monoclinic bismuth indium tantalum oxide Bi3InTa4O16 (space group P2) was studied in r²SCAN, where its net magnetic moment μ equals 0.00 μB per atom. MnN (space group F-43m) (gap: HSE06, wavelength: 193, period: 100, width: 30, height: 150) was studied in r²SCAN, with independent particles, where its optical constant n of the film at a wavelength of 193 nm equals 1.79 and its 193 nm k value of the film equals 1.63. Within r²SCAN, orthorhombic holmium platinum telluride Ho5Pt2Te2 (space group Cmcm) (temperature: 300) is found to have a r2SCAN four-phonon scattering fraction for heat-carrying modes at room temperature of 9.6 % and a phonon mean free path at 50% cumulative lattice thermal conductivity at room temperature (BTE, r2SCAN) of 8.5 nm. In experiments on HgAg4Ge2S7 (Cc), the volume is 22.32 Å³/atom (diffraction). Within r²SCANh, monoclinic HgAg4Ge2S7 (space group Cc) is found to have a volume of 22.7 Å3/atom. InSb2Te4 (space group R-3m) was studied in optB86b-vdW, where its net magnetic moment μ equals 0.00 μB per atom. Within r²SCAN+U, monoclinic indium vanadium oxide In2V2O7 (space group C2/m) (remark: the magnetic order is undecided) is found to have a max. atomic moment of 1.07 μ_B, a μ0M of 0.16 T and a lowest energy among non-FM spin configurations, referenced to FM of 0.0 meV per magnetic atom. The (210) facet of monoclinic Sn2Be2As3P (space group C2) was studied in r²SCAN, where its specific surface energy equals 0.91 J/m². When Al2MgO4 (Fd-3m) is measured, the thermal conductivity is 15 W/(m K) (ceramic). calcium ferrite-type Al2MgO4 was studied in HSE06, where its κL along a at room temperature (HSE06, BTE) equals 5.71 W m⁻¹ K⁻¹, its κL along b at room temperature (BTE, HSE06) equals 15.50 W m⁻¹ K⁻¹, its BTE-predicted c-direction phonon thermal conductivity κph at room temperature in HSE06 equals 5.95 W m⁻¹ K⁻¹, its mean free path above which phonons carry half of the heat at room temperature (Boltzmann transport, HSE06) equals 10.0 nm, its average isotopically pure lattice thermal conductivity at room temperature (BTE, HSE06) equals 9.14 W m⁻¹ K⁻¹ and its proportion of heat-carrying phonon scattering due to 4-phonon interactions at room temperature (Peierls-Boltzmann equation, HSE06 hybrid functional) equals 11.2 %. orthorhombic zinc beryllium sulfide ZnBe2S3 (space group Fdd2) was studied in derived from AMSET without the carriers' screening of phonons (r²SCAN's bands fitted to HSE06's, with spin-orbit coupling), and from the phonons' Boltzmann equation (r²SCAN+rVV10), where its peak n-type ZT at 600 K with the lattice thermal conductivity scaled from 300 K equals 0.072. Within HSE06 with spin-orbit coupling where it matters, at 300 K, monoclinic silver rhodium sulfide AgRhS2 (space group P2_1/m) is found to have a valence-band DOS effective mass md* from HSE06 of 5.40 m0. monoclinic Mg2Si5N8 (space group Cc) was studied in r²SCAN, where its E_f equals -1.27 eV/atom. trigonal Y2O2Se (space group P-3m1) was studied in r²SCAN, where its net magnetic moment μ equals 0.00 μB per atom. The (010) surface of LuSi2 (space group Cmcm) was studied in r²SCAN, where its specific surface energy equals 1.27 J/m². orthorhombic lanthanum dysprosium indium oxide LaDyIn2O6 (space group Pmn2_1) was studied in r²SCAN+rVV10, where its lowest optic-mode frequency ω_opt,min equals 68 1/cm, its top of the phonon spectrum at Γ with the LO–TO correction applied equals 642 1/cm, its total width of the hyperbolic bands equals 423 1/cm and its lowest polar phonon frequency equals 95 1/cm. Within r²SCAN, monoclinic AgPS3 (space group C2/m) is found to have a net magnetic moment μ of 0.00 μB per atom. hexagonal intermetallic ScAg5 (space group P-62m) was studied in r²SCAN, where its compression modulus equals 99 GPa. Within r²SCAN+rVV10, rhombohedral bismuth scandium sulfide Bi3ScS6 (space group R-3) is found to have a shear modulus of 16 GPa and a modulus of elasticity in tension of 44 GPa. rhombohedral Sn5SbTe4 (space group R-3m) was studied in r²SCAN+rVV10, where its shear modulus equals 25 GPa and its modulus of elasticity in tension equals 64 GPa. Within r²SCAN+rVV10, the (201) facet of orthorhombic thallium tin telluride TlSn3Te4 (space group Cmmm) is found to have an E_vac − EF of 4.61 eV. tetragonal titanium tantalum oxide TiTaO4 (space group I4_1md) was studied in r²SCAN+U, where its shear modulus equals 102 GPa and its modulus of elasticity in tension equals 266 GPa. orthorhombic intermetallic BaRhSn (space group Pnma) was studied in r²SCAN, where its reflectivity at 58.4 nm (TDDFT) equals 6.5 %, its reflectivity at 30.4 nm (TDDFT) equals 0.62 %, its absorption length at 58.4 nm (TDDFT) equals 9.9 nm and its absorption length at 30.4 nm (TDDFT) equals 21.2 nm. Within r²SCAN, MnCo5Ga4 (space group R-3m) is found to have a ρ of 8.94 g/cm3, a signed distance to the hull of all other phases (positive above) of 1 meV atom⁻¹, a cohesive energy of 4.03 eV/atom and a total density of states (TDOS) at EF of 0.58 per eV per atom. rhombohedral In3AsSe3 (space group R3m) was studied in r²SCAN+rVV10, where its net magnetic moment μ equals 0.00 μB per atom. Within HSE06 with independent particles, tetragonal MnCaPF (space group P4/nmm) is found to have an electronic dielectric constant ε∞ (HSE06, IPA) of 6.58 and an optical absorption coefficient at 193 nm (HSE06 bands) of 92.34 per μm.